Relaxed structures from a DFT study of C on Si's site in MoSi2 (P6222)

They can include metastable forms and reference structures, such as a clean host or a free molecule. Learned potentials proposed many of the starting structures, and made any amorphous part.

A periodic cell (CMo24Si47, charge -2, net moment 2 μB), relaxed in DD-RSH-CAM with forces of up to 0.19 eV/Å left:
72
Lattice="0 -7.9397 -6.5772 0 -7.9397 6.5772 -9.1679 0 -6.5772" pbc="T T T"
Si -8.044 -8.555 -10.973
Mo -8.01 -9.899 -8.794
Si -5.716 -8.594 -8.761
Si -8.055 -7.289 -8.762
Mo -5.713 -5.947 -8.75
Si -7.993 -4.626 -8.76
C -9.101 -15.117 -7.14
Si -6.993 -13.24 -6.567
Mo -4.593 -11.915 -6.559
Si -6.875 -10.601 -6.57
Si -4.58 -9.228 -6.567
Mo -2.324 -7.956 -6.578
Mo -6.88 -7.93 -6.564
Si -9.164 -6.636 -6.572
Si -4.561 -6.636 -6.567
Si -6.881 -5.269 -6.575
Mo -4.577 -3.961 -6.566
Si -6.885 -2.659 -6.576
Si -1.079 -7.231 -4.473
Si -5.734 -15.214 -4.366
Si -5.761 -12.56 -4.387
Si -8.012 -11.253 -4.379
Si -3.422 -11.256 -4.379
Mo -5.728 -9.911 -4.375
Mo -1.131 -9.932 -4.402
Si -8.053 -8.597 -4.388
Si -3.428 -8.579 -4.378
Si -5.708 -7.285 -4.38
Mo -8.027 -5.962 -4.371
Mo -3.452 -5.939 -4.375
Si -5.744 -4.61 -4.379
Si -1.124 -4.64 -4.397
Si -8.005 -3.306 -4.385
Si -3.42 -3.319 -4.379
Mo -5.734 -1.972 -4.397
Mo -8.011 -13.864 -4.315
Si -3.465 -15.226 -2.176
Si -3.394 -12.57 -2.161
Si -5.746 -11.258 -2.188
Si -1.169 -11.241 -2.182
Mo -8.033 -9.931 -2.188
Mo -3.439 -9.918 -2.195
Si -5.715 -8.591 -2.182
Si -1.127 -8.566 -2.226
Si -8.005 -7.294 -2.213
Si -3.465 -7.28 -2.189
Mo -5.741 -5.95 -2.188
Mo -1.168 -5.962 -2.184
Si -8.012 -4.604 -2.165
Si -3.427 -4.622 -2.18
Si -5.762 -3.313 -2.184
Si -1.181 -3.339 -2.188
Mo -3.468 -2.001 -2.195
Mo -1.119 -13.918 -2.103
Si -2.22 -13.232 0.041
Mo -0.005 -11.809 0.004
Si -2.291 -10.599 0.008
Si -0.017 -9.257 -0.011
Si -4.598 -9.227 0.003
Mo -6.907 -7.906 0.002
Mo -2.291 -7.941 0.01
Si -4.593 -6.626 0.012
Si -2.299 -5.273 0.012
Mo -0.001 -3.988 0.009
Si -2.284 -2.666 -0.001
Si -0.004 -1.19 -0.01
Mo -1.165 -9.909 2.211
Si -3.46 -8.589 2.202
Si -1.134 -7.286 2.219
Mo -3.424 -5.955 2.21
Si -1.14 -4.636 2.225
Si -1.158 -8.63 4.385

A periodic cell (CMo24Si47, charge -2), relaxed in DD-RSH-CAM with forces of up to 0.16 eV/Å left:
72
Lattice="0 -7.9397 -6.5772 0 -7.9397 6.5772 -9.1679 0 -6.5772" pbc="T T T"
Si -8.047 -8.547 -10.962
Mo -8.009 -9.895 -8.81
Si -5.711 -8.594 -8.762
Si -8.054 -7.287 -8.753
Si -7.983 -4.628 -8.753
Mo -5.694 -5.95 -8.745
C -9.129 -15.116 -7.129
Si -7.023 -13.245 -6.569
Mo -4.596 -11.909 -6.564
Si -6.876 -10.596 -6.571
Si -4.569 -9.23 -6.571
Mo -6.876 -7.932 -6.569
Mo -2.259 -7.941 -6.594
Si -4.548 -6.632 -6.567
Si -6.878 -5.28 -6.571
Mo -9.165 -4.007 -6.562
Mo -4.576 -3.961 -6.565
Si -6.886 -2.673 -6.575
Si -9.165 -1.203 -6.612
Si -1.06 -7.223 -4.46
Si -5.728 -15.213 -4.366
Si -5.762 -12.559 -4.393
Si -8.007 -11.253 -4.384
Si -3.424 -11.255 -4.381
Mo -5.723 -9.906 -4.378
Mo -1.149 -9.928 -4.415
Si -8.057 -8.6 -4.386
Si -3.426 -8.572 -4.385
Si -5.716 -7.286 -4.379
Mo -8.031 -5.971 -4.357
Mo -3.446 -5.944 -4.379
Si -5.744 -4.616 -4.377
Si -1.119 -4.637 -4.392
Si -8.008 -3.313 -4.386
Si -3.416 -3.318 -4.385
Mo -5.736 -1.973 -4.407
Mo -8.001 -13.856 -4.292
Si -3.452 -15.225 -2.184
Si -3.39 -12.568 -2.161
Si -5.741 -11.259 -2.192
Si -1.179 -11.233 -2.182
Mo -8.027 -9.953 -2.195
Mo -3.442 -9.91 -2.197
Si -5.728 -8.588 -2.185
Si -1.132 -8.563 -2.225
Si -8.053 -7.334 -2.188
Si -3.469 -7.279 -2.189
Mo -5.758 -5.956 -2.178
Mo -1.171 -5.958 -2.188
Si -8.025 -4.607 -2.159
Si -3.427 -4.621 -2.179
Si -5.766 -3.314 -2.18
Si -1.172 -3.34 -2.191
Mo -3.46 -1.998 -2.189
Mo -1.124 -13.912 -2.083
Mo -0.009 -11.782 0.004
Si -2.291 -10.591 0.007
Si -0.015 -9.256 -0.015
Si -4.602 -9.228 -0.001
Mo -6.941 -7.901 0.014
Mo -2.296 -7.937 0.004
Si -4.601 -6.619 0.011
Si 0 -6.633 0.008
Si -2.301 -5.275 0.009
Si -2.278 -2.673 -0.007
Si -2.208 -13.213 0.051
Mo -1.174 -9.904 2.206
Si -3.452 -8.591 2.198
Si -1.135 -7.295 2.225
Mo -3.424 -5.959 2.196
Si -1.144 -4.644 2.226
Si -1.127 -8.626 4.381

A periodic cell (CMo24Si47), relaxed in HSE06 with forces of up to 0.27 eV/Å left:
72
Lattice="0 -7.9397 -6.5772 0 -7.9397 6.5772 -9.1679 0 -6.5772" pbc="T T T"
Si -8.066 -8.603 -10.951
Mo -8.037 -9.947 -8.76
Si -5.719 -8.593 -8.771
Si -8.063 -7.29 -8.765
Mo -5.766 -5.952 -8.791
Si -8.015 -4.598 -8.759
Si -6.784 -13.155 -6.63
Mo -9.097 -12.067 -6.566
Si -6.866 -10.608 -6.587
Si -4.584 -9.238 -6.586
Mo -2.373 -7.985 -6.576
Mo -6.889 -7.942 -6.589
Si -9.166 -6.629 -6.585
Si -4.579 -6.633 -6.596
Si -6.887 -5.274 -6.586
Mo -4.575 -3.986 -6.579
Si -6.885 -2.683 -6.588
C -8.451 -14.164 -6.384
Si -1.111 -7.276 -4.508
Si -5.705 -15.221 -4.382
Mo -8.048 -13.911 -4.391
Si -5.751 -12.555 -4.382
Si -3.429 -11.256 -4.384
Si -8.005 -11.246 -4.373
Mo -5.745 -9.931 -4.391
Mo -1.155 -9.936 -4.376
Si -8.028 -8.578 -4.365
Si -3.463 -8.595 -4.378
Si -5.721 -7.289 -4.404
Mo -8.017 -5.954 -4.415
Mo -3.451 -5.964 -4.388
Si -5.752 -4.624 -4.402
Si -1.194 -4.634 -4.367
Si -8.025 -3.313 -4.401
Si -3.422 -3.326 -4.407
Mo -5.758 -1.964 -4.43
Mo -1.165 -13.894 -2.263
Si -3.464 -15.231 -2.211
Si -3.41 -12.569 -2.183
Si -5.754 -11.252 -2.19
Si -1.17 -11.277 -2.186
Mo -8.018 -9.906 -2.175
Mo -3.452 -9.924 -2.185
Si -5.736 -8.576 -2.191
Si -1.14 -8.575 -2.23
Si -3.465 -7.288 -2.21
Si -8.113 -7.242 -2.156
Mo -1.141 -5.955 -2.202
Mo -5.727 -5.946 -2.217
Si -8.017 -4.633 -2.247
Si -3.416 -4.615 -2.209
Si -5.754 -3.312 -2.215
Si -1.173 -3.302 -2.191
Mo -3.455 -1.994 -2.24
Si -2.223 -13.325 -0.006
Si -2.281 -10.654 -0.008
Si -4.586 -9.224 -0.009
Si -0.008 -9.206 -0.016
Mo -2.3 -7.935 -0.004
Mo -6.94 -7.811 0.018
Si -4.567 -6.623 -0.017
Si -2.294 -5.265 -0.016
Mo -4.57 -3.957 -0.01
Mo -0.009 -3.96 -0.003
Si -2.287 -2.657 -0.008
Si -0.041 -1.192 0.004
Mo -1.127 -9.946 2.157
Si -3.459 -8.588 2.178
Si -1.131 -7.294 2.179
Mo -3.461 -5.944 2.174
Si -1.186 -4.622 2.186
Si -1.128 -8.55 4.415
